Simulation summary

ordered GeS0.25Se1.75 (C2); DFT-r2SCAN; V/N: 27.7 Å3/atom
La2 Mn1 Si2 (Pbam); DFT-PBE; a-axis lattice constant: 6.867 angstrom; b: 15.10 angstrom; cell length c: 4.534 angstrom
Au1 Cr1 Fe1 Pt1 (Pmm2); DFT-PBEsol; net magnetic moment μ: 0.00 μB/atom
ordered BiSbTe1.5Se1.5, atomically thin sheet; r²SCAN+D3(BJ); ionization potential: 5.50 eV
thortveitite-type In2Ge2O7 (C2/m), (010) in-plane biaxial strain of +3.6%; PBE+D2; theoretical minimum direct band gap: 1.532 eV; vs experiment: unstrained In2Ge2O7 (C2/m): band gap = 4.43 eV
Pb3 S4 Sn1 (P4/mmm), (110) in-plane biaxial strain of +2.4%; DFT-PBEsol (remark: doubtful: the k-mesh, or the interpolation on it, may be too coarse); ⟨d_NN⟩: 2.916 angstrom; shortest Pb–neighbor distance in the first coordination shell: 2.915 angstrom; distance from Pb to its farthest first-shell neighbor: 3.072 angstrom
Ge1 Pb2 Pd3 (R-3m); SevenNet-0 (machine-learned potential); isotropic shear modulus μ (Hill approximation): 13.26 GPa; Young's modulus (Voigt–Reuss–Hill average): 37.86 GPa; C11: 104.9 GPa; C12: 68.48 GPa; C13: 74.65 GPa; C33: 160.9 GPa
Cu; revTPSS; V/N: 11.2 Å3/atom; vs experiment: volume = 11.81 Å³/atom (diffraction)
Cd3 Se2 Te1 (Cmc2_1), (010) in-plane biaxial strain of +1%; DFT-PBEsol; distance from Cd to its farthest first-shell neighbor: 2.813 angstrom; strain along the (010) plane normal: -0.858 %
Co2 Fe1 Ni4 Pt1 (P-4m2); EAM (force field); V/N: 11.3 Å3/atom
MoS2, sheet, on the lattice of TaS2; DFT (LDA); DOS within ~0.2 eV of E_F: 0.399 states/eV per atom
GaInAsSb (R3m), +4.5% uniaxial strain along [0001], other dimensions held; SevenNet-0 (machine-learned potential); softest optical mode frequency at q = 0 (negative if unstable): 49.89 cm⁻¹
Ti2Nb2CoRu3 (Fmmm), -1.5% biaxial strain in the (100) plane; PET-OMat-S (machine-learned potential); V/N: 15.0 Å3/atom
Ba1 I1 P1 (Cc); PW91; E_form: -0.94 eV/atom
Sb4Ga2Se6Te3, sheet, +1% biaxial strain in its plane; PBE+D3 (remark: doubtful); CBM depth below vacuum: 4.41 eV
C1 Cd2 Li4 S2 (P4/mmm); DFT-r2SCAN; DOS within ~0.2 eV of E_F: 0.277 states/eV per atom
Ag1 Ga1 Re2 (P4/mmm), under an applied pressure of 4 GPa; DFT-r2SCAN; V/N: 14.7 Å3/atom
ordered Ga0.5Al0.5N (P-6m2); PBE0; theoretical minimum direct band gap: 3.936 eV
Ba2 O6 Pb1 W1 (I4/m); MACE-MPA-0 (machine-learned potential); V/N: 17.0 Å3/atom
Ni2 Pd1 (Immm), spins antiparallel between neighbouring (110) planes; DFT-PBE; net magnetic moment μ: 0.00 μB/atom
ordered ZnS0.5Se0.5 (P3m1); DFT (LDA); softest optical mode frequency at q = 0 (negative if unstable): 54.43 cm⁻¹
Hf1 O8 Sn3 (C222), (001) in-plane biaxial strain of -2.25%; DFT-PBEsol; average electron effective mass: 0.32 m₀
Ga4Cl7 (R-3m), at 6 GPa; rev-vdW-DF2; direction-averaged hole mass m_h (harmonic mean): 1.784 m₀
ordered In0.5Ga0.25Al0.25Sb (P1); PET-OMat-S (machine-learned potential); E_form: -0.12 eV/atom